At the PBE+D3(BJ) level, a nanosheet of GaTe (gallium telluride) (remark: without LO-TO splitting) shows an ω_max(Γ) of 282 cm-1. According to GGA-PBEsol, TiO2 (titanium dioxide) in P6222 (remark: without LO-TO splitting) has an ω_max(Γ) of 975 cm-1. In the lab, TiO2 (rutile, P42/mnm) shows a highest zone-centre phonon of 826 cm⁻¹ (single crystal, B2g mode). At the GGA-PBEsol level, Mg5Zn2O7 in C2/m (uniaxially strained by +1.5% along [010]) (remark: without LO-TO splitting) shows an ω_max(Γ) of 571 cm-1. According to LAK, delta-titanium nitride (remark: without LO-TO splitting) has an ω_max(Γ) of 532 cm-1. At the LDA level, MgZnSe2 in R3m (biaxially strained by -0.75% in the (0001) plane) (remark: without LO-TO splitting) shows an ω_max(Γ) of 307 cm-1. According to MACE-MPA-0+D3(BJ) (machine-learned potential), PbSrTi2O6 in Fm-3m (remark: without LO-TO splitting) has an ω_max(Γ) of 804 cm-1. According to GGA-PBE, ScAlN2 in P4/mmm (-2% biaxial strain in the (110) plane) (remark: without LO-TO splitting) has an ω_max(Γ) of 662 cm-1. According to GGA-PBE, CuPt-ordered In2PAs (ε_biax = +3% in the (0001) plane, all other strains zero) (remark: without LO-TO splitting) has an ω_max(Γ) of 276 cm-1. At the r²SCAN level, NiAs-type CuSn (remark: without LO-TO splitting) shows an ω_max(Γ) of 230 cm-1. At the GGA-PBE level, cubic K2SnBr6 in Fm-3m (-1.5% biaxial strain in the (110) plane) (remark: without LO-TO splitting) shows an ω_max(Γ) of 205 cm-1. According to PET-OMat-S (machine-learned potential), Mo2Pt4NiSi5 in Pm (remark: without LO-TO splitting) has an ω_max(Γ) of 404 cm-1. At the GGA-PBEsol level, BiAsO4 in I-4 (remark: without LO-TO splitting) shows an ω_max(Γ) of 814 cm-1. At the PET-MAD-S 1.6 (machine-learned potential) level, ZrSi5Ge6 in P3m1 (remark: without LO-TO splitting) shows an ω_max(Γ) of 405 cm-1. According to GGA-PBE, Cs2MoNaF6 in Fm-3m (-1.2% biaxial strain in the (111) plane) (remark: without LO-TO splitting) has an ω_max(Γ) of 486 cm-1. At the PET-OMat-S (machine-learned potential) level, Ni2InAs in Pmn21 (remark: without LO-TO splitting) shows an ω_max(Γ) of 271 cm-1. At the MACE-MPA-0 (machine-learned potential) level, LaGa2 in P6/mmm (at the lattice parameters of LaCu2) (remark: without LO-TO splitting) shows an ω_max(Γ) of 248 cm-1. At the GGA-PBEsol level, a nanosheet of SnSSe (both in-plane lattice constants changed by +2%) (remark: without LO-TO splitting) shows an ω_max(Γ) of 313 cm-1. According to WC, a nanosheet of WS2 (tungsten disulfide) (both in-plane lattice constants changed by -0.8%) (remark: without LO-TO splitting) has an ω_max(Γ) of 439 cm-1. At the MACE-MPA-0 (machine-learned potential) level, MnB2 in P6/mmm (-2.4% biaxial strain in the (11-20) plane) (remark: not the ground state; without LO-TO splitting) shows an ω_max(Γ) of 926 cm-1. At the PET-OMat-S (machine-learned potential) level, GaAs (gallium arsenide) in P63/mmc (at the lattice parameters of AlAs) (remark: without LO-TO splitting) shows an ω_max(Γ) of 193 cm-1. Measurements on unstrained GaAs (F-43m) find a highest zone-centre phonon of 269 cm⁻¹ (far-infrared ellipsometry). According to GGA-PBEsol, CsCd4P3 in R-3m (remark: without LO-TO splitting) has an ω_max(Γ) of 271 cm-1. At the PBE+D3(BJ) level, PbZnO2 in P4/nmm (ε_biax = +3% in the (001) plane, all other strains zero) (remark: without LO-TO splitting) shows an ω_max(Γ) of 432 cm-1. At the PET-OMat-S (machine-learned potential) level, fluorite-type Al2Cu in Fm-3m (ε_biax = +3% in the (001) plane, all other strains zero) (remark: without LO-TO splitting) shows an ω_max(Γ) of 266 cm-1. According to revPBE, SnGeS2 in Cm (remark: without LO-TO splitting) has an ω_max(Γ) of 231 cm-1.